Sn3GeSe4 (Pm, monoclinic), (001)-plane biaxial strain: -0.5% / rev-vdW-DF2 / volume 26.1 Å³ per atom
VOCl, two-dimensional crystal, under an in-plane biaxial strain of +2.4% / GGA-PBEsol / work function 5.37 eV
zincite (ZnO), at 2 GPa / rigid-ion Morse (force field) / volume 11.5 Å³ per atom; vs measured: ZnO (P63mc) at ambient pressure: volume 11.90 Å³/atom (293 K, diffraction)
Ru3CoSi8 (R-3m, rhombohedral) / PET-OMat-S (machine-learned potential) (remark: without LO-TO splitting) / highest zone-center phonon 337 cm⁻¹
Zn2CdMg3O6 (Pm, monoclinic) / GGA-PBE / volume 13.0 Å³ per atom
TiHfCN (P4/mmm, tetragonal) / MS2 / volume 10.9 Å³ per atom
NiCu2Li (P4/mmm), on the lattice of NiCu2Zn / LDA / magnetic moment 0.00 μB per atom
Al2PAs (R3m, rhombohedral) / GGA-PBEsol / volume 21.7 Å³ per atom
Sn (Pm-3m, cubic), at 0.5 GPa / GGA-PBE / bulk modulus 49 GPa; vs measured: Sn (I41/amd) at ambient pressure: bulk modulus 53 GPa
AgMg (R-3m, rhombohedral), (0001)-plane biaxial strain: -3% / LDA (remark: without LO-TO splitting) / highest zone-center phonon 249 cm⁻¹
cotunnite-type SrH2 / GGA-PBE / lowest optical phonon at the zone centre (negative if imaginary) 74.65 cm⁻¹ / mean electronic relative permittivity 4.090 / long-wavelength refractive index (mean over directions) 2.022
wurtzite BeSe (P63mc, hexagonal), (0001)-plane biaxial strain: -1.5% / r²SCAN / calculated band gap 3.52 eV; vs measured: unstrained BeSe (F-43m): band gap 4.2 eV
Hg5STe4 (R3m, rhombohedral), keeping the Cd5STe4 lattice / LDA (remark: doubtful) / density of states within about 0.2 eV of the Fermi level 0.055 states/eV per atom
TiZrHf2N4 (C2/m, monoclinic) / SevenNet-0 (machine-learned potential) / volume 11.4 Å³ per atom
MoRb2Cl6 (Fm-3m, cubic) / HSEsol / magnetic moment 0.22 μB per atom
6H-ZnS / PBE+D2 / calculated smallest direct gap 2.021 eV; vs measured: band gap 3.84 eV (6H)
Nb2Se8I (I422, tetragonal) / PET-OMat-S (machine-learned potential) (remark: without LO-TO splitting) / highest zone-center phonon 298 cm⁻¹
Sn3Se4S2, sheet, +2% uniaxial strain in its plane, at right angles to a shortest lattice vector, other dimensions held / r²SCAN / mean distance to the nearest neighbour 2.642 Å / height between the outermost atoms 3.154 Å / shortest distance from S to its first shell of neighbours 2.597 Å / longest distance from S to its first shell of neighbours 2.602 Å
Ti2CaSrO6 (Cmmm, orthorhombic), (001)-plane biaxial strain: +2% / r²SCAN / lattice constant a 7.813 Å / lattice constant b 7.902 Å / lattice constant c 3.859 Å / density 4.453 g/cm³ / mean distance to the nearest neighbour 2.080 Å / shortest distance from O to its first shell of neighbours 1.929 Å
PtSnSe4, two-dimensional crystal / GGA-PBE / lattice constant a 3.809 Å / lattice constant b 6.581 Å / mean distance to the nearest neighbour 2.570 Å / height between the outermost atoms 3.018 Å
GeZr3O8 (R-3m, rhombohedral), keeping the HfZr3O8 lattice / GGA-PBEsol / calculated band gap 2.06 eV
In2NiSn (Fm-3m) / GGA-PBEsol / density 8.209 g/cm³ / mean distance to the nearest neighbour 2.990 Å / lattice constant a 6.906 Å / mean distance from the In site to its 8 nearest neighbours 2.990 Å
Al5Mg2 (I4/mmm, tetragonal), uniaxially strained by +1.2% along [110] / GGA-PBEsol / mean transverse strain -0.337 %
InCu2Ag (P3m1, trigonal) / GGA-PBE / formation energy 0.05 eV per atom